Simulation summary

compound, symmetry, case, theory, remark, result, experimental value
Pb2ZrHfO6, Pmm2, -, DFT (PBE), -, volume 14.8 Å³ per atom, -
double perovskite LiLa₂RuO₆, -, -2.25% isotropic strain within the (010) plane, vdW-DF2, -, hole mass (harmonic mean over directions) 2.322 m_e; largest spin moment on one atom 1.784 μB, "unstrained LiLa2RuO6 (P21/c): ordered moment = 2.2 μB (powder, for Ru, neutron diffraction)"
Cu4In3ScO8, P2/m, -, r2SCAN meta-GGA, -, electron effective mass 0.54 electron masses, -
Co2GeSi, P4/mmm, -, DFT (PBEsol), -, volume 11.2 Å³ per atom, -
FeNi₂TeO₆, "R3, no. 146", -, MACE-MPA-0 (machine-learned potential), -, shear modulus (Hill average) 65.42 GPa; Young's modulus (Hill average) 175.3 GPa; elastic constant C11 285.0 GPa; elastic constant C12 146.8 GPa; elastic constant C13 122.0 GPa; elastic constant C33 293.4 GPa, -
TiHf2NbS8, Cmm2, -, MACE-MPA-0 (machine-learned potential), -, bulk modulus 84 GPa, -
AlB₇N₈, "Cm, no. 8", at 1 gigapascals, vdW-DF-C09, -, electron effective mass 1.79 electron masses, -
Hf₂Si₃C₅, "P3m1, no. 156", -, SCAN, -, electron effective mass 0.71 electron masses, -
GeSe (germanium selenide), "P6₃mc, no. 186", at 2 gigapascals, GLLB-SC, -, hole mass (harmonic mean over directions) 0.305 m_e, -
alpha-quartz-type iron phosphate, "P3₁21, no. 152", -1.5% isotropic strain within the (112̄0) plane, DFT (PBEsol), not the ground state, lattice constant a 5.060 Å; lattice constant c 11.14 Å; density 3.008 g/cm³; mean distance to the nearest neighbour 1.595 Å; shortest distance from P to its first shell of neighbours 1.541 Å; longest distance from P to its first shell of neighbours 1.545 Å, "unstrained FePO4 (hexagonal, P3121): a = 5.045, c = 11.2 Å; unstrained FePO4 (α, P3121): density = 3.05 g/cm³"
CsBiO₃, "Pm3̄m, no. 221", -, revPBE+D3(BJ), doubtful, density of states within about 0.2 eV of the Fermi level 0.571 states/eV per atom, -
CuO (cupric oxide), "P6₃mc, no. 186", -, MACE-MPA-0 (machine-learned potential), -, formation energy -0.57 eV per atom, CuO (C2/c): formation enthalpy = -157 kJ/mol (298 K)